Computed values

optB88-vdW gives MgLaCu2Al [I-4m2] a mean density of states in a window of roughly ±0.2 eV centred on E_F of 0.819 states/eV per atom. vdW-DF-cx gives ferroelectric TaLiO3 [R3c, no. 161] a calculated electronic band gap of 3.71 eV. As measured, TaLiO3 (R3c) has a band gap of 4.6 eV. DFT-PBEsol gives HgAuCuSiSe4 [I-4, no. 82] an average volume per atom of 23.4 Å³/atom. vdW-DF-cx predicts that CdNSe2S [P-1, no. 2] has a mean density of states in a window of roughly ±0.4 eV centred on E_F of 0.186 states/eV per atom. DFT (r2SCAN) predicts that Ba3SrSi8 [R32] has a G_H of 38.67 GPa, a Young's modulus (Voigt–Reuss–Hill average) of 95.06 GPa, a highest Gamma-point phonon wavenumber of the calculated cell of 373.1 cm⁻¹, a BaSi2–SrSi2 mixing energy (P4332 endmembers as reference) of 1.340 meV/atom, a Hill-averaged Poisson ratio of 0.229 and an isotropic aggregate V_P of 5.232 km s⁻¹. DFT-PBEsol predicts that Sn6S2SeTe3 [C2/m] has a bulk modulus B_0 of 52 GPa. DFT-PBEsol predicts that SnSrAg2Cl6 [R3, no. 146] has a heat of formation of -1.23 eV/atom. DFT (r2SCAN) predicts that Cu2RaCl6 [Immm, no. 71] (remark: doubtful: it relaxed to a cell whose proportions differ from the given one's by over 8%) has a mean density of states in a window of roughly ±0.2 eV centred on E_F of 0.327 states/eV per atom. PET-OMat-S (machine-learned potential) gives Na2K3RbAs2 [P3m1, no. 156] an elastic modulus C44 of 8.75 GPa, a Hill-averaged Poisson ratio of 0.241, an isotropic aggregate V_P of 3.256 km s⁻¹, an aggregate shear-wave velocity V_S of 1.901 km s⁻¹ and a θ_D^el of 192.5 K. DFT (r2SCAN) predicts that NiCoZr2 [P21/m, no. 11] (at 12 GPa) has an average volume per atom of 15.2 Å³/atom. DFT-PBEsol predicts that Si3Ge7 [R3m, no. 160] (-2% biaxial strain in the (0001) plane) has a lowest zone-centre optic mode frequency (negative when imaginary) of 47.30 cm⁻¹. DFT-PBEsol gives Ga3B4P7 [I-4m2, no. 119] (-3% biaxial strain in the (100) plane) an average volume per atom of 14.2 Å³/atom. WC gives PbSnSSe [Cm, no. 8] (remark: doubtful: it includes the strain energy of another functional's geometry) a heat of formation of -0.48 eV/atom. MS-B86bl gives Hg3Se2Te [P3m1] a heat of formation of -0.18 eV/atom. PBE0-1/3 predicts that CdMg5O6 [P-6m2, no. 187] has a calculated lowest direct bandgap of 4.702 eV and a median optical transition energy of 13.28 eV. HSEsol predicts that GaRbSbH [P3m1, no. 156] has a calculated lowest direct bandgap of 1.279 eV. DFT-PBEsol predicts that cubic InN has an average volume per atom of 15.5 Å³/atom. When InN (P63mc) is measured, the volume is 15.39 Å³/atom (diffraction). DFT (r2SCAN) predicts that chalcopyrite BeGeN2 (+1.6% biaxial strain in the (001) plane) has an average volume per atom of 9.4 Å³/atom. hybrid DFT (HSE06) predicts that MgBa3O [Pm-3m, no. 221] has an average volume per atom of 35.1 Å³/atom. DFT-PBEsol predicts that ScZnCsF6 [P312, no. 149] has a bulk modulus B_0 of 32 GPa. hybrid DFT (HSE06) predicts that ZnTeO4 [P2/c, no. 13] (at 4 GPa) has an average volume per atom of 10.9 Å³/atom. DFT-PBEsol gives KCsS [P42/mmc, no. 131] a θ_D^el of 137.1 K. hybrid DFT (HSE06) predicts that W3Si4 [I4/mmm, no. 139] has a heat of formation of -0.31 eV/atom. DFT (r2SCAN) gives orthorhombic perovskite GaLaO3 a maximum first-shell bond length around gallium of 1.983 Å. hybrid DFT (HSE06) predicts that Ag2PtPd3S6 [P-3m1, no. 164] (at 16 GPa) has a calculated lowest direct bandgap of 0.788 eV. hybrid DFT (HSE06) gives Sc2RhPd [Fm-3m] a calculated electronic band gap of 0.00 eV. r2SCAN+SOC predicts that Hf2Si2SeS [P4mm] has a heat of formation of -1.17 eV/atom. DFT-PBEsol gives LiCuInGaTe4 [I-4] a calculated electronic band gap of 0.79 eV. r2SCAN-L gives Au2Mo [Fd-3m, no. 227] a heat of formation of 0.74 eV/atom. r2SCAN-L predicts that AlGaB2N4 [R3m, no. 160] has a calculated electronic band gap of 3.01 eV. DFT (r2SCAN) gives BiSrKI6 [P312, no. 149] a calculated lowest direct bandgap of 3.267 eV. EAM (force field) gives Pt2TaAg [Pmm2, no. 25] a lowest zone-centre optic mode frequency (negative when imaginary) of 27.72 cm⁻¹.